DFT results

Ca$_{3}$SeC$_{3}$ in #187; WC; enthalpy of formation: -0.63 eV/atom
LaPt$_{2}$Sn in #166; r2SCAN meta-GGA; enthalpy of formation: -0.99 eV/atom
TiSeHI in #160; DFT-LDA; enthalpy of formation: -0.97 eV/atom
TlGa3Al2N6 in P3m1; DFT (PBEsol); enthalpy of formation: -0.56 eV/atom
ordered Zn$_{0.5}$Cd$_{0.5}$HOF in #6; r2SCAN meta-GGA; enthalpy of formation: -1.73 eV/atom
Al$_{2}$S$_{2}$Se in #109; r2SCAN+D4 (remark: doubtful: it includes the strain energy of another functional's geometry); enthalpy of formation: -1.19 eV/atom
Sc$_{2}$AuCuGe$_{2}$ in #156; vdW-DF3-opt2; enthalpy of formation: -0.72 eV/atom
K$_{2}$CuBr in #63; r2SCAN meta-GGA; enthalpy of formation: -0.82 eV/atom
YAgSSe in #166; DFT (PBEsol); enthalpy of formation: -1.27 eV/atom
PbTiTeO$_{6}$ in #149; SevenNet-0 (machine-learned potential); enthalpy of formation: -1.82 eV/atom
Ti$_{2}$V$_{2}$N$_{3}$ in #12; SOGGA; enthalpy of formation: -1.56 eV/atom
Pb$_{2}$AlTaO$_{6}$ in #25; MACE-MPA-0 (machine-learned potential); enthalpy of formation: -2.35 eV/atom
CaSiO3 in P212121; DFT-LDA (remark: doubtful: it includes the strain energy of another functional's geometry); enthalpy of formation: -3.32 eV/atom [measured: CaSiO3 (phase not stated): formation enthalpy -378.6 kcal/mol, or -3.284 eV/atom (298 K)]
LiCa$_{2}$SbO in #123; DFT-LDA; enthalpy of formation: -1.99 eV/atom
Mg$_{2}$LaZn$_{3}$ in #191; DFT-LDA; enthalpy of formation: -0.19 eV/atom
Sr2Ag4AlPbGe2 in C2; AM05 (remark: doubtful: it includes the strain energy of another functional's geometry); enthalpy of formation: -0.30 eV/atom
Ba$_{2}$RhNbO$_{6}$ in #225; r2SCAN meta-GGA; enthalpy of formation: -2.68 eV/atom
HfZr4S3Se7 in P3m1; r2SCAN+rVV10; enthalpy of formation: -1.66 eV/atom
Pd3FeAg2 in P4/mmm; DFT (PBEsol) (remark: doubtful: it relaxed to a cell whose proportions differ from the given one's by over 8%); enthalpy of formation: -0.05 eV/atom
ordered Sn$_{0.5}$Ge$_{0.25}$Si$_{0.25}$ in #156; mBEEF; enthalpy of formation: 0.22 eV/atom
ordered Ta$_{0.5}$Nb$_{0.5}$N in #36; PET-OMAD-S (machine-learned potential); enthalpy of formation: -1.36 eV/atom
zinc-blende aluminum arsenide; PET-OMAD-S (machine-learned potential); enthalpy of formation: -0.43 eV/atom [measured: formation enthalpy -116.3 kJ/mol (298.15 K)]
BaCa$_{2}$Br$_{6}$ in #162; DFT-LDA (remark: doubtful: it includes the strain energy of another functional's geometry); enthalpy of formation: -2.37 eV/atom
MgTlBi in #216; DFT (PBEsol); enthalpy of formation: -0.11 eV/atom
ZrTe$_{2}$Cl$_{2}$ in #12; DFT-LDA (remark: doubtful: it includes the strain energy of another functional's geometry); enthalpy of formation: -1.27 eV/atom
ordered Mg$_{0.25}$Cd$_{0.25}$Hg$_{0.5}$Se in #121; PET-OMAD-S+D3(BJ) (machine-learned potential); enthalpy of formation: -0.47 eV/atom
ordered TiPtGe$_{0.5}$Si$_{0.5}$ in #160; HSE06 hybrid DFT; enthalpy of formation: -1.08 eV/atom
dicopper antimonide in #225; r2SCAN+D3(BJ)-ATM; enthalpy of formation: 0.16 eV/atom [measured: Cu2Sb (P4/nmm): formation enthalpy -12 kJ/mol (thermochemical compilation)]
CaP$_{4}$ in #14; PET-MAD-S 1.6 (machine-learned potential); enthalpy of formation: -0.60 eV/atom
ordered Cd$_{0.5}$Hg$_{0.5}$S$_{0.25}$Se$_{0.25}$Te$_{0.5}$ in #35; DFT (PBEsol); enthalpy of formation: -0.31 eV/atom
Na$_{2}$MoO$_{2}$S$_{2}$ in #15; DFT (PBEsol) (remark: doubtful: it relaxed to a cell whose proportions differ from the given one's by over 8%); enthalpy of formation: -1.41 eV/atom
In$_{6}$P$_{3}$As$_{2}$Sb in #25; optB88-vdW (remark: doubtful: it includes the strain energy of another functional's geometry); enthalpy of formation: -0.17 eV/atom